Simulation summary

Task: estimate the r2SCAN meta-GGA result for the (001) surface of Pd4Sb [C2/m].
Answer: electron work function 4.81 eV

Q: What does an optimally tuned hybrid (PBE-based) give for Ga$_2$ZnGeAsP$_3$ [Cm, monoclinic]?
A: The tuned short-range Fock exchange fraction α is 22.2 % and the position variance ⟨r²⟩ − ⟨r⟩² of the tuning Wannier function is 3.27 Å².

Task: estimate the DFT (PBEsol) result for Rh$_7$Mg$_4$Ge$_6$ [Im$\bar{3}$m, cubic].
Answer: volume 15.3 Å3/atom

Q: What does r2SCAN meta-GGA give for NiSi [P6/mmm]?
A: The compression modulus is 182 GPa.
Experimentally, NiSi (Pnma) has a bulk modulus of 165 GPa (powder, 300 K, synchrotron X-ray diffraction in a diamond anvil cell).

Task: estimate the r2SCAN meta-GGA result for Co2Ni3Te [P63/m].
Answer: compression modulus 119 GPa

Task: estimate the r2SCAN meta-GGA result for Ti2GaGe3 [Pmma].
Answer: crystal density 6.68 g/cm3, decomposition energy (negative if stable) 4 meV atom⁻¹, cohesive energy (E$_{coh}$) 4.42 eV per atom and electronic density of states at the Fermi level N(E$_F$) 0.30 per eV per atom

Q: What does r²SCAN+rVV10 give for PbSrF$_4$ [P4/mmm, tetragonal]?
A: The compression modulus is 79 GPa.

Q: What does r2SCAN meta-GGA give for VTaC$_2$ [R$\bar{3}$m, rhombohedral]?
A: The compression modulus is 291 GPa.

Q: What does r2SCAN meta-GGA give for Al$_9$ScRb$_2$C$_2$Se$_{12}$(100) [P$\bar{4}$m2, tetragonal]?
A: The surface energy σ is 0.68 J/m2.

Task: estimate the revTPSS result for Ti$_5$N$_6$ [P3, trigonal].
Answer: crystal density 4.81 g/cm3 and electronic density of states at the Fermi level N(E$_F$) 0.26 per eV per atom

Q: What does r2SCAN meta-GGA give for K$_4$Ge$_3$Si$_{16}$B$_4$ [P$\bar{4}$3n, cubic]?
A: The compression modulus is 87 GPa.

Q: What does r2SCAN meta-GGA give for Ca$_5$Si$_3$(10$\bar{1}$2) [P6$_3$/mcm, hexagonal]?
A: The electron work function is 3.13 eV.

Q: What does r2SCAN meta-GGA give for BaZn$_3$N$_3$H$_6$ClF$_4$ [P1, triclinic]?
A: The compression modulus is 30 GPa.

Task: estimate the HSE06 hybrid DFT result for Mo$_2$SnF$_8$ [P$\bar{1}$, triclinic].
Answer: calculated bandgap energy 3.89 eV

Q: What does r²SCAN+rVV10 give for Al$_2$CdSiP$_4$(110) [Pmn2$_1$, orthorhombic]?
A: The surface energy σ is 0.92 J/m2.

Q: What does HSE06 hybrid DFT give for Zr$_3$Hf$_4$BiO$_{16}$ [P1, triclinic]?
A: The calculated electronic band gap E$_g$ with SOC included is 1.61 eV.

Task: estimate the r2SCAN meta-GGA result for BiKO$_2$ [C2/c, monoclinic].
Answer: volume 19.1 Å3/atom
When it is measured, the volume is 18.92 Å³/atom (diffraction).

Task: estimate the HSE06+D3 result for Cd$_2$NF [I4$_1$/amd, tetragonal].
Answer: magnetic moment per atom 0.00 μB/atom

Q: What does derived from HSE06, and from the study of a defect (r²SCAN+rVV10, against HSE06's band edges, with one trapped carrier's self-interaction removed) give for a substitutional Li impurity at the Mg site in HfPd$_5$Mg$_6$Br$_{36}$ [P321, trigonal]?
A: The energy distance of the dopant acceptor level from the valence or conduction band edge, whichever is closer is 0.90 eV.

Task: estimate the HSEsol result for KAs$_3$O$_6$ [P2$_1$, monoclinic].
Answer: calculated bandgap energy 4.76 eV

Task: estimate the HSE06 hybrid DFT result for β-MoSi2 [P6222].
Answer: calculated min. direct gap 1.12 eV

Q: What does MS2 give for Nb$_2$Sr$_7$O$_{12}$ [P2/c, monoclinic]?
A: The crystal density is 5.07 g/cm3.

Task: estimate the r²SCAN+rVV10 result for γ-triphosphorus pentanitride [Imm2, orthorhombic].
Answer: formation energy per atom -0.41 eV per atom
As measured, P3N5 (phase not stated) has a formation enthalpy of -70.4 kcal/mol (from red P).

Q: What does r2SCAN meta-GGA give for Ir$_{16}$Y$_7$SbO$_{48}$ [P$\bar{3}$1m, trigonal]?
A: The magnetic moment per atom is 0.00 μB/atom.